Computed values

| formula | symmetry | measured | theory | result |
|---|---|---|---|---|
| tetragonal AlBa₃Se₄F | No. 140 | - | PBE | calculated least direct gap 2.66 eV |
| RbCoI4 | P-1 | - | r²SCAN+U+rVV10 | calculated least direct gap 0.49 eV |
| orthorhombic Bi₂ZnRb₄ | No. 20 | - | HSE06 | calculated least direct gap 1.00 eV |
| monoclinic Th₂KAsSe₃ | No. 9 | - | HSE06 | calculated least direct gap 1.81 eV |
| orthorhombic HfCs₂Te₃ | No. 63 | - | HSE06 | calculated least direct gap 1.60 eV |
| monoclinic NaH₂P₃O₆F₆ | No. 9 | - | r²SCAN+rVV10 | calculated least direct gap 6.68 eV |
| cubic VLi₆Cl₈ | No. 225 | - | r2SCAN | calculated least direct gap 2.71 eV |
| cubic NaCs₂I | No. 225 | - | HSE06 | calculated least direct gap 1.15 eV |
| rhombohedral LaCsSe₂ | No. 166 | - | HSE06 | calculated least direct gap 3.28 eV |
| orthorhombic Hf₂CoO₅ | No. 63 | - | PBE | calculated least direct gap 1.01 eV |
| Rb2PdSb2 | Cmcm | - | HSE06 | calculated least direct gap 1.67 eV |
| hexagonal BI₃ (triiodoborane) | No. 176 | - | HSE06 | calculated least direct gap 3.98 eV |
| cubic Pb₃SrS₄ | No. 221 | - | HSE06 | calculated least direct gap 0.90 eV |
| tetragonal PdRb₂Cl₅ | No. 139 | - | HSEsol | calculated least direct gap 0.81 eV; density 3.18 g/cm³; energy above competing phases 19 meV/atom |
| orthorhombic BiInO₃ (bismuth indate) | No. 62 | - | HSE06 | calculated least direct gap 3.87 eV |
| orthorhombic Ca₂BN₅ | No. 47 | - | HSE06 | calculated least direct gap 3.67 eV |
| monoclinic CrAgF₅ | No. 10 | - | r²SCAN+U | calculated least direct gap 0.89 eV |
| orthorhombic BiY₂Se₃I₃ | No. 59 | - | HSE06 | calculated least direct gap 1.77 eV |
| monoclinic Ga₂Sr₃P₄ | No. 15 | - | r2SCAN | calculated least direct gap 1.53 eV |
| cubic PdNa₂H₆ | No. 225 | - | HSE06 | calculated least direct gap 4.69 eV |
| monoclinic MnLiCl₃ | No. 12 | - | r²SCAN+U | calculated least direct gap 4.38 eV |
| rhombohedral Au₃Cs₃Sb₂ | No. 166 | - | HSE06 | calculated least direct gap 1.84 eV |
| cubic perovskite strontium titanium trioxide | - | smallest direct gap = 3.75 eV (perovskite, ellipsometry) | HSE06 | calculated least direct gap 3.71 eV |
| cubic TaBiRb₂O₆ | No. 225 | - | r²SCANh | calculated least direct gap 1.75 eV; density 7.92 g/cm³; energy above competing phases 50 meV/atom |
| Na5Nb2Se8I5 | P1 | - | HSE06 | calculated least direct gap 1.72 eV |
| rhombohedral IrBiS₃ | No. 148 | - | HSE06 | calculated least direct gap 1.05 eV |
| orthorhombic CsCaCl₃ (caesium calcium chloride) | No. 63 | - | PBE | calculated least direct gap 5.21 eV |
| tetragonal Be₉Co₂Si | No. 115 | - | r2SCAN | calculated least direct gap 0.42 eV |
| tetragonal K₃VO₄ (tripotassium orthovanadate) | No. 121 | - | HSE06 | calculated least direct gap 5.51 eV |
| Cu2ZnGeSe4 | P-42c | Cu2ZnGeSe4 (I-4): band gap = 1.38 eV (powder, diffuse reflectance) | HSE06 | calculated least direct gap 0.57 eV |
| rhombohedral ReNbLa₂N₆ | No. 146 | - | HSE06 | calculated least direct gap 1.97 eV |
| rhombohedral Bi₂Ge₇Te₁₀ | No. 166 | - | HSE06 | calculated least direct gap 0.67 eV |